Simulation summary

Hacac adsorbed on Sc/Si-terminated ScSi(010) (axes c < a < b), Hacac: acetylacetone (enol)
functional: rev-vdW-DF2
remark: the program warned about an electronic state
smallest bond length between C of the adsorbate and Sc of the surface: 2.45 angstrom
smallest bond length between H of the adsorbate and Sc of the surface: 2.28 angstrom
smallest bond length between O of the adsorbate and Sc of the surface: 2.06 angstrom
r_max(C–C), adsorbate-internal bonds: 1.52 angstrom
largest C-O bond length inside the adsorbate: 1.49 angstrom

gaseous HfCl3(StBu)⁻, doublet, anion of: (tert-butanethiolato)trichlorohafnium
functional: ωB97X-D3(BJ)
zero-point energy: 3.455 eV

interstitial carbon close to the interface of SiO₂ with the (11-20) face of 4H-SiC, 6.4 Å into the 4H-SiC from interface 1, bonded to 1 C + 2 Si at charge +2, bonded to 1 C + 3 Si at charge -2
functional: HSE06
remark: one site in one model; this method missed its lab check; includes rebonding
vertical 0-to--1 level measured from the valence band maximum of 4H-SiC: 3.28 eV
reorganisation energy released in charge state -1 after vertical charge transition from 0: 0.88 eV
vertical -1-to-0 level measured from the valence band maximum of 4H-SiC: 1.34 eV
reorganisation energy released in charge state 0 after vertical charge transition from -1: 1.06 eV
offset ΔQ of the potential energy minima in the configuration coordinate diagram, 0/-1: 6.7 amu^½ Å

cubic cobalt monosilicide (P2₁3, No. 198), substitutional tantalum impurity at the silicon site (Ta_Si)
functional: r²SCAN
remark: not checked against measurements
formation energy relative to the most stable Ta site in the extreme Co-rich limit, where a native defect has zero formation energy: 0.00 eV
formation energy relative to the most stable Ta site in the extreme Si-rich limit, where a native defect has zero formation energy: 0.16 eV
formation energy relative to the most stable Ta site, at the midpoint of the chemical potential range: 0.00 eV

hydroxylated m-HfO₂(-111) with terminal and bridging OH coverages of 2.3 and 2.3 nm⁻², surface O atom (bonded to H and 2 Hf; 0.3 Å below the adsorbate-free surface's top heavy atom) beside the adsorbed product of the step O-H* + Hf(OtBu)4 → O-Hf(OtBu)3* + tBuOH, adsorbed at a surface density of 0.76 × 10¹⁴ per cm²
functional: HSE06 ΔSCF on r2SCAN+rVV10 geometries
remark: its lab check passed, but had no case like this; the product may have lower forms
E_B(O 1s) (adsorbate-free surface E_vac = 0, calibrated to one experimental line): 536.24 eV
oxygen 1s core-electron binding energy shift (ΔCEBE) from the same level in the substrate: 1.05 eV

In-Ga-Zn oxide (amorphous, 10:1:1 metal atomic ratio), In atom (with a share of the trapped electrons; neighbours O at 2.16, 2.17, 2.35 and 2.48 Å; nearest metal Zn at 2.57 Å; 2.58 Å from the defect) at interstitial H (charge -1; as a hydroxyl; nearest metals In at 2.6 Å, Ga at 2.6 Å, Ga at 2.8 Å, In at 2.8 Å and In at 3.1 Å)
functional: LAK on r2SCAN geometries
remark: such values missed their lab check, which had only other elements; a learned potential made the glass; it may ionize in a larger cell; metals trap two of the electrons, and in HSE06 such forms are almost never as stable as charge +1; includes a lasting rearrangement of the glass
C_Q(¹¹⁵In): -392 MHz
asymmetry parameter of the nuclear quadrupole interaction: 0.29

cubic indium antimonide (F-43m, No. 216), (110) slab, In atom 0.83 Å beneath the outermost atom of a relaxed 1×1 slab, In–Sb-terminated on both sides, thickness 18.5 Å, interlayer spacing 2.32 Å at the cleavage plane
functional: r²SCAN
outward relaxation relative to the bulk-terminated position: -0.55 angstrom
in-plane displacement from the bulk position: 0.48 angstrom
partial charge from Bader analysis: 0.46 e
shortest indium-antimony distance: 2.807 angstrom

dried amorphous SiO2, with strained, exposed Si and 1.4 free OH per nm², surface Si atom (bonded to 4 O, and to N of the adsorbate; 1.5 Å below the adsorbate-free surface's top heavy atom) beside intact adsorbed BuNH2, coverage 0.69 per nm²
functional: HSE06 ΔSCF on r2SCAN+rVV10 geometries
remark: its lab check passed, but had no case like this; one small patch, and a learned potential made the glass; the surface is metastable, as it has a lower form
E_B(Si 2p3/2) (adsorbate-free surface E_vac = 0, calibrated to one experimental line): 109.30 eV
silicon 2p3/2 core-electron binding energy shift (ΔCEBE) from the same level in the substrate: 0.45 eV

Ti at the Σ7 (0001) twist grain boundary in hcp Ru, substituting for Ru, 0.75 solute atoms per nm²
functional: PBEsol + Landauer transport
remark: the same calculation in r2SCAN missed its lab check on pure metals' clean boundaries; may not be converged
solute-induced increase in specific grain boundary resistance: 0.016 fΩ m²
area-normalized resistance: 0.642 fΩ m²
average electron reflection coefficient: 51.8 %
ballistic Landauer conductance per unit area: 0.8077 ×10¹⁵ S/m²

bixbyite In2O3 (Ia-3), Si on In's site, S6-symmetric In site, charge +1, no free-carrier scattering, 1e20 defects/cm³
functional: r2SCAN + T-matrix and Boltzmann transport
remark: this method missed its lab check on dopants that give free carriers
LTC at room temperature with the defect modelled solely by its mass difference ΔM: 12.9 W/m-K

CuAu-type LiBi
functional: r²SCAN
remark: not checked against measurements
electron-phonon interaction constant lambda: 0.661
transport electron-phonon coupling constant λ_tr along a: 0.847
transport EPC constant λ_tr (c axis): 0.671
logarithmic average phonon frequency ω_log: 7.96 meV
lab value: electron–phonon coupling constant 0.66 (by McMillan's formula, inverted McMillan formula)

fcc copper, Hᵢ diffusion, path: the lowest for long-range travel
functional: PBEsol
remark: this method missed its lab check
lowest principal value of the migration dipole tensor, P_saddle − ⟨P_ground⟩ with the ground state averaged over its orientations (positive when it dilates the lattice): -0.5 eV
middle eigenvalue of ΔP = P_saddle − ⟨P_ground state⟩, with ⟨ ⟩ the average over orientations (positive for lattice expansion): 2.2 eV
maximum eigenvalue of the elastic dipole difference P_saddle − ⟨P_gs⟩, with ⟨ ⟩ the average over orientations (positive = expansive): 2.2 eV